DFT results

sphalerite ZnTe, (001) biaxial strain, ε = +1% by PBE0 -> calculated minimum direct band gap 2.803 eV; vs expt.: unstrained ZnTe (F-43m): band gap = 2.26 eV (298 K)
Sr2NH (space group No. 166), +2.4% [11-20] uniaxial strain, lateral dimensions fixed by vdW-DF-cx -> strain energy per atom 3.706 meV/atom, uniaxial stress (tension positive) 2.472 GPa
CsCl-type MgAu by r²SCAN -> total EPC strength λ 0.392, electron mean free path at room temperature 16.03 nm
HfSc3N4 (space group Pm-3m) by GGA-PBEsol -> atomic volume 11.2 Å3/atom
K2Li2TeS (space group Imma) by PET-OMAD-S (machine-learned potential) -> S-wave velocity of the polycrystalline material 2.247 km/s, elastic Debye temperature θ_D 252.2 K
Zr2AlN (space group P63/mmc) by GGA-PBEsol -> calculated E_g 0.00 eV
CuAl (space group No. 123) by GGA-PBE -> DOS near E_F (about ±0.2 eV) 0.313 states/eV per atom, average v_F 9.536 10⁵ m/s, unscreened plasma energy averaged over polarisation directions 8.213 eV, in-plane Drude plasma frequency 7.649 eV, intraband plasma frequency ω_p (E ∥ c) 9.237 eV, directionally averaged resistivity–mean free path product 8.070 10⁻¹⁶ Ω m²
galena (PbS) (space group Fm-3m) by GGA-PBEsol (remark: doubtful) -> Gruneisen gamma at room temperature 2.315; vs expt.: Grüneisen parameter = 2 (NaCl type)
AlH3 (space group R-3c), at 15 GPa by GGA-PBEsol -> elastic Debye temperature θ_D 1087 K
HfNiSi (space group F-43m), at 8 GPa by GGA-PBEsol -> frequency of the lowest Γ-point optical mode (negative values denote imaginary frequencies) 263.3 cm-1, κ_l,avg (300 K) 43.10 W m-1 K-1, directionally averaged lattice thermal conductivity at room temperature without isotope scattering 43.88 W m-1 K-1
Mg3Sb2 (space group No. 164), (0001) biaxial strain, ε = +1.5% by r²SCAN -> atomic volume 26.8 Å3/atom; vs expt.: unstrained Mg3Sb2 (P-3m1): volume = 26.18 Å³/atom (diffraction)
antifluorite Mg2Si by GW (G0W0@PBE) -> calculated minimum direct band gap 2.382 eV; vs expt.: smallest direct gap = 2.27 eV (antifluorite, E0 transition at k = 0, tentative assignment, electroreflectance)